DFT results

melilite-type Sr₂ZnSi₂O₇, neodymium substituting for strontium (Nd_Sr)
functional: r²SCAN with HSE06 band edges
remark: further charges may be stable
number of unpaired electrons outside 4f shells in charge state +1: 0.00
number of unpaired electrons outside 4f shells in charge state 0: 1

As₂SeS₂ (P2₁/c), fluorine substituting for sulfur (F_S), Wyckoff position 4e (0.37, 0.63, 0.38), at the chemical potential limit most favorable to the defect
functional: r²SCAN+rVV10 with HSE06 band edges
remark: further charges may be stable
defect formation energy E^f for a mid-gap Fermi level: 0.81 eV

BaTe₃ (P-42₁m), barium vacancy (V_Ba), at the chemical potential limit most favorable to the defect
functional: r²SCAN+rVV10 with HSE06 band edges
formation energy at the VBM for charge state -2: 2.37 eV

AlNb₄Te₄Se₄ (F-43m), (100) slab, Te₂Se₂-terminated, with Nb beneath, from the bulk band edges
functional: HSE06
ionization energy: 5.41 eV

SrY2Si3O10 (P-1), Sr on Y's site, site 2i at 0.36 0.75 0.99
functional: r²SCAN with HSE06 band edges
remark: further charges may be stable
zero-phonon line (ZPL) for electron capture at q = 0: 5.27 eV
Franck–Condon relaxation energy on electron trapping by the 0 charge state: 1.43 eV
mean phonon energy Eph for capture of an electron by the 0 charge state: 70 meV
Huang–Rhys factor (lower bound) for electron capture in the 0 charge state: 20.3
classical barrier for electron capture by multiphonon emission at a center of charge 0: 2.57 eV
peak photon energy emitted if electron capture by the 0 charge state is radiative: 3.84 eV

rutile SnO2 (P42/mnm), Nb on Sn's site next to a vacancy of Sn
functional: r²SCAN
remark: the host may rearrange around Nb_Sn–v_Sn(0); Nb_Sn–v_Sn can rearrange into a lower defect; the host may rearrange around v_Sn(-1); v_Sn can rearrange into a lower defect
pairing energy (positive if bound) for Nb_Sn⁺¹ + V_Sn⁻¹ → (Nb_Sn–V_Sn)⁰: 2.17 eV

Zr₃Te (P4₂/n), neutral tellurium vacancy (V_Te), Te-rich conditions
functional: r²SCAN
formation enthalpy: 4.15 eV

YScTe₃ (P2₁/m), (10-2) slab, Te-terminated, with YTe, Sc and Te beneath
functional: r²SCAN+rVV10
outward shift δz of outer Te atoms with respect to mid-slab: -0.36 Å

LaYAg2Sn2 (P3m1), (0001) surface, ending in La over Sn
functional: r²SCAN
vacuum work function: 3.02 eV

CaPtSn (Pnma), (100) slab, Ca-terminated, with Sn beneath
functional: r²SCAN
vacuum work function: 2.71 eV

Cs₃La(N₃)₆ (P-1)
functional: r²SCAN
volume: 18.1 Å³/atom
experiment: volume = 19.03 Å³/atom (diffraction)

Mg3ZnO4 (P-43m), interstitial Mg, in the growth that favours it most
functional: r²SCAN with HSE06 band edges
remark: further charges may be stable
formation energy at the VBM for charge state +2: -2.24 eV